We ran r²SCAN+rVV10 on WOF4 (I4) and found that its V/N is 13.2 Å3/atom. Experimentally, WOF4 (C2/m) has a volume of 14.86 Å³/atom (diffraction).
We ran r²SCAN+U on LiBaMnO3 (Immm) and found that its V/N is 15.0 Å3/atom.
When NaGaH4 (Cmcm) is calculated with DFT (r2SCAN), the V/N is 13.0 Å3/atom. In the lab, it shows a volume of 13.32 Å³/atom (diffraction).
We ran DFT (r2SCAN) on BiTi6S8 (P-6) and found that its V/N is 17.9 Å3/atom.
When BaNiRuSb2 (P4/nmm) is calculated with DFT (r2SCAN), the V/N is 23.9 Å3/atom.
We ran r²SCANh on chalcopyrite CuInS2 (I-42d) and found that its V/N is 21.2 Å3/atom. Measurements on CuInS2 (I-42d) find a volume of 21.04 Å³/atom (diffraction).
We ran r²SCAN+U on In3Cr4F12 (R-3m) and found that its V/N is 14.9 Å3/atom.
When NbTeBr3 (P2/c) is calculated with r²SCAN+rVV10, the V/N is 29.8 Å3/atom.